Calculated properties

## La5Sb4S [I4/m]
r2SCAN+rVV10 results
bulk modulus: 61 GPa

## InTeS [P21/c], (010) surface
r2SCAN+rVV10 results
γ_surf: 0.43 J/m2

## Y2Zr3Si4 [P41212]
r2SCAN, from the optical spectrum results
ω_p,intra: 1.59 eV

## Ca3AlN3 [P21/c]
r2SCAN, from the elastic constants results
v_L (polycrystal): 7.50 km s⁻¹
S-wave velocity V_S of the polycrystalline aggregate: 4.16 km s⁻¹
Debye temperature (T_D) derived from the elastic tensor: 562 K

## SrGeSe2 [Pmc21]
HISS results
HISS-predicted energy gap: 1.34 eV
calculated E_g^dir − E_g (HISS): 0.04 eV

## ZnV2O4 [I41/a]
r2SCAN+U results
remark: without scattering by spins
lattice thermal conductivity along the a axis at 300 K from the Boltzmann transport equation with r2SCAN+U: 26.21 W/(m K)
lattice contribution to the thermal conductivity along b at 300 K (Peierls–Boltzmann equation, r2SCAN with a Hubbard U correction): 26.21 W/(m K)
phonon thermal conductivity in the c direction at 300 K from the BTE with r2SCAN+U force constants: 28.07 W/(m K)
maximum directional κ_L at 300 K from the r2SCAN+U phonon Boltzmann transport equation: 28.07 W/(m K)
κ_l,avg (300 K, isotopically pure, BTE, r²SCAN+U): 27.28 W/(m K)

## Ni5(SO3)4Br2 [P-1]
r2SCAN+U results
ΔE_f: -1.21 eV per atom

## Zr3WN6 [Cmc21]
TASK results
calculated bandgap energy: 2.39 eV

## (101) LaSnO surface [P4/nmm]
r2SCAN+rVV10 results
γ_surf: 0.77 J/m2

## ZnSiSb2 [I-42d]
strained cells' stresses (r2SCAN+rVV10) results
longitudinal elastic stiffness given to AMSET: 106 GPa

## Li2SnSe3 [Cc]
a fit to the RPA's screening (on r2SCAN's bands) results
screening parameter μ: 1.14 Å⁻¹

## Ti2VO6 [P42/mnm]
r2SCAN+U results
net spin moment: 0.00 μB/atom

## (110) thortveitite-type Sc2Ge2O7 surface
r2SCAN+rVV10 results
ionisation energy: 7.71 eV

## hexagonal La2O2S
r2SCAN results
crystal density: 5.72 g/cm³
formation energy with respect to competing phases: -120 meV per atom
cohesive energy: 6.76 eV per atom
lab value: density 5.81 g/cm³ (hexagonal)

## WMo2NiB3 [Cmcm]
LDA results
net spin moment: 0.00 μB/atom

## Dy2NiPtO6 [P21/c]
r2SCAN+U results
remark: 4f moments left out
net spin moment: 0.20 μB/atom

## Al2GeTe [I-42d]
AMSET without the carriers' screening of phonons (r2SCAN's bands fitted to HSE06's, with spin-orbit coupling) results
electron mobility at 600 K (AMSET): 88 cm²/(V s)
n-type PF_max at 600 K calculated with AMSET: 30.6 μW/(cm K²)
AMSET-predicted Seebeck coefficient α at 600 K for 10¹⁹ cm⁻³ electron doping: -375 μV/K
peak n-type ZT at 600 K with an assumed lattice thermal conductivity: 1.02
electron mobility μ_e at 600 K along the second-highest-mobility axis (AMSET): 99 cm²/(V s)
electron POP scattering rate at 600 K (undoped crystal): 43.3 per ps

## Ca2P2Se6 [P21/c]
r2SCAN results
volume per atom: 25.3 Å3/atom
lab value: volume 24.90 Å³/atom (diffraction)

## YbGa2 [P63/mmc]
r2SCAN results
calculated bandgap energy: 0.00 eV

## Cu3NbTe3S [R3m]
r2SCAN results
bulk modulus: 37 GPa

## chalcopyrite CuGaS2 [I-42d]
r2SCAN, for one domain at 0 K results
absolute value of the piezoelectric charge constant d_33 along the c axis: 0.0 pC/N

## UNi2Sn2 [I4/mmm]
r2SCAN results
crystal density: 9.93 g/cm³
formation energy with respect to competing phases: 69 meV per atom
cohesive energy: 4.50 eV per atom
DOS at the Fermi level: 0.50 per eV per atom

## Ag2CdGeTe4 [I-4]
HSE06 results
a-axis lattice thermal conductivity at 300 K (BTE, HSE06): 1.24 W/(m K)
bb component of the lattice thermal conductivity tensor at 300 K (BTE with HSE06 force constants): 1.24 W/(m K)
BTE-predicted c-direction phonon thermal conductivity κ_ph at 300 K in HSE06: 1.30 W/(m K)
thermal-conductivity-weighted median phonon mean free path at 300 K from HSE06 BTE calculations: 80.1 nm
HSE06-BTE average κ_lat at 300 K with no isotope scattering: 1.27 W/(m K)
HSE06-BTE ratio of four-phonon to total scattering for heat-conducting modes at T = 300 K: 24.0 %

## KNbS5 [P21/c]
r2SCANh results
ΔE_f: -0.96 eV per atom